Calculated properties

LaCeAu₂Sb₂Bi₂ (Pmm2), 1 + 1 superlattice | DFT (PBEsol) | formation energy per atom: -0.69 eV/atom
K₂RuI₆ (Fm3̄m) | HSE12s | calculated band-gap energy: 0.39 eV
K₂BiSbS₂Te₂ (Pm), 3 + 3 superlattice | DFT-LDA | calculated band-gap energy: 0.79 eV
TaNbPd (P4/nbm), 2 + 2 superlattice | DFT (PBEsol) | R at 589 nm: 61.92 % | refractive index at a wavelength of 589 nm: 3.190 | absorption index k at 589 nm: 3.994 | refractive index at a wavelength of 193 nm: 1.397 | absorption index k at 193 nm: 2.171
tetragonal SiS2 (I-42d) | HSE06 hybrid DFT | average volume per atom: 22.5 Å³ per atom; vs expt.: volume 21.34 Å³/atom (diffraction)
HfTaTeSSe₂ (Pm), 1 + 1 superlattice | r2SCAN meta-GGA | density of states N(E) averaged over approximately EF ± 0.4 eV: 0.428 states/eV per atom
HfTiCo₂B₆ (C2/m), 2 + 2 superlattice | vdW-DF2 | calculated band-gap energy: 0.00 eV
WV₄ (I4/m) | PBEsol+DMFT | largest screened d-shell local moment in the paramagnetic phase: 0.279 Bohr magnetons | max. instantaneous d moment: 1.889 Bohr magnetons | quasi-particle mass in units of the bare band mass: 1.285
VSn (P6/mmm) | SevenNet-l3i5 (machine-learned potential) | average volume per atom: 19.9 Å³ per atom
Hg₃S₂Se (Cc) | TASK (remark: doubtful: so small a gap may close between the k-points) | E_onset (α = 10 μm⁻¹): 1.927 eV | R at 589 nm: 24.88 % | refractive index at a wavelength of 589 nm: 2.865 | absorption index k at 589 nm: 0.565 | refractive index at a wavelength of 193 nm: 1.741 | absorption index k at 193 nm: 0.508
MnCr (Pm3̄m), 1 + 1 superlattice | DFT-LDA | total magnetic moment per atom: 0.00 μB per atom
Y2FeAu (P4/mmm) | PET-OMat-S (machine-learned potential) | Voigt–Reuss–Hill shear modulus: 26.84 GPa | Hill Young's modulus EH: 70.96 GPa | elastic stiffness c11: 104.2 GPa | elastic stiffness c12: 31.04 GPa | elastic stiffness c13: 55.75 GPa | elastic stiffness c33: 110.6 GPa
LaCdSi (I4₁md) | DFT (PBEsol) | density of states N(E) averaged over approximately EF ± 0.4 eV: 0.624 states/eV per atom
NbSeS (P3m1), 3 + 3 superlattice | vdW-DF3-opt1 | average volume per atom: 20.2 Å³ per atom
B2 VRu (Pm-3m) | LAK | formation energy per atom: -0.33 eV/atom
Ir₃Rh₃Sn₂ (R3̄m), 1 + 1 superlattice | r2SCAN meta-GGA | density of states N(E) averaged over approximately EF ± 0.4 eV: 0.986 states/eV per atom
aluminum monotelluride (P6₃/mmc) | mBEEF | density of states N(E) averaged over approximately EF ± 0.4 eV: 0.307 states/eV per atom
Hf₂Ta₂InGa (P2/c), 2 + 2 superlattice | DFT (PBEsol) | average volume per atom: 18.8 Å³ per atom
UAsS (P4/nmm) | DFT (PBEsol) | a: 3.801 Å | cell length c: 7.925 Å | calculated density: 10.01 g/cm3 | avg. NN distance rNN: 2.723 Å | average nearest-neighbor distance around As (CN = 8): 2.846 Å; vs expt.: a = 3.877, c = 8.162 Å (X-ray powder diffraction), density 9.326 g/cm³ (PbFCl type, X-ray diffraction)
SrCaNi₂Sn₂Ge₄ (Aem2), 2 + 2 superlattice | WC (remark: doubtful: it includes the strain energy of another functional's geometry) | formation energy per atom: -0.45 eV/atom
MgZnC₃ (P2/m), 1 + 1 superlattice | revTPSS (remark: doubtful: it includes the strain energy of another functional's geometry) | formation energy per atom: 0.34 eV/atom
Zr₂NbVC₂N₂ (Pmm2), 1 + 1 superlattice | TPSS | density of states N(E) averaged over approximately EF ± 0.4 eV: 0.418 states/eV per atom
CuCo₂Sn (P4/mmm) | r2SCAN meta-GGA (remark: doubtful: it relaxed to a cell whose proportions differ from the given one's by over 8%) | compression modulus: 141 GPa
CrTi₂HfC₂N₂ (Cm), 2 + 2 superlattice | DFT (PBEsol) | average nearest-neighbor distance around N (CN = 6): 2.154 Å | average nearest-neighbor distance around C (CN = 6): 2.148 Å